Computed values

Sc4Bi2O (space group I4/mmm, #139), (1 0 0) facet, film thickness 4.3 Å | HSE06 | computed band gap 0.00 eV
alpha-VIr (space group Cmmm) | HISS | computed band gap 0.00 eV
Mg2ScSn3, (100)-oriented slab, approximately 9 Å in thickness, {110}-oriented in the parent tetragonal frame, zinc in place of the outermost magnesium | HISS | computed band gap 0.00 eV
TiWCu, (100)-oriented slab, ca. 8 Å thick, in the ordered crystal's own setting | HSE06 | computed band gap 0.00 eV
CrCo3 (space group I4/mmm, #139), (1 0 0) facet, film thickness 3.5 Å | PBEsol | computed band gap 0.00 eV
η-Ta2N3 (space group Pnma, #62) | HSE06 | computed band gap 0.00 eV
Au5Ag6Zn (space group Immm, #71), (0 0 1) facet, film thickness 6.0 Å | r2SCAN+D4 | computed band gap 0.00 eV
Sc5IrNi4 (space group P4/mmm) | HSE06 | computed band gap 0.00 eV
GaTaO4 (space group C2/m, #12), (1 1 0) facet, film thickness 3.6 Å | r2SCAN | computed band gap 4.22 eV; vs observed: bulk GaTaO4 (P2/c): band gap 4.61 eV (powder, diffuse reflectance)
AgSbSe (space group Pnma, #62), (0 1 0) facet, film thickness 4.3 Å | HISS+SOC | computed band gap 0.90 eV
AgCo4MnTe5Se3 (space group Cm, #8) | sX-LDA | computed band gap 0.00 eV
MgHg3Te4 (space group R3m) | HSE06 | computed band gap 0.39 eV
FeCo7 (space group P-6m2, #187), (11-20) facet, film thickness 6.1 Å | HISS | computed band gap 0.00 eV
MgHg2ZnS4 (space group R3m, #160), (11-20) facet, film thickness 8.0 Å | HSE06 | computed band gap 2.49 eV
Ba4PI5 (space group C2/m, #12), (1 0 0) facet, film thickness 10.1 Å | r2SCAN+rVV10 | computed band gap 2.11 eV
Ca2Ti2SnO8 (space group C2/m, #12) | HSE06 | computed band gap 4.65 eV
Zn3CuO4 (space group Pm-3m, #221) | HSE06 | computed band gap 0.00 eV
Rh4Pt5 (space group I4/mmm, #139), (1 0 0) facet, film thickness 8.2 Å | TASK | computed band gap 0.00 eV
Ni2In5Au3Ag2 (space group Imm2, #44) | LDA | computed band gap 0.00 eV
Cs2TlCl5 (space group I4mm, #107), (1 0 0) facet, film thickness 15.4 Å | HSE06 | computed band gap 3.61 eV
Y5SiSe4 (space group I4/m, #87), (1 0 0) facet, film thickness 9.0 Å | PBEsol | computed band gap 0.00 eV
Cs2PbSbH (space group P21/m), (010) surface, 9.3 Å film | HISS | computed band gap 0.43 eV
Mg3TiNi4 (space group P4/mmm, #123) | AM05 | computed band gap 0.00 eV
Sn2HfSiO6 (space group R3), sheet, 4 layers | HSEsol | computed band gap 2.72 eV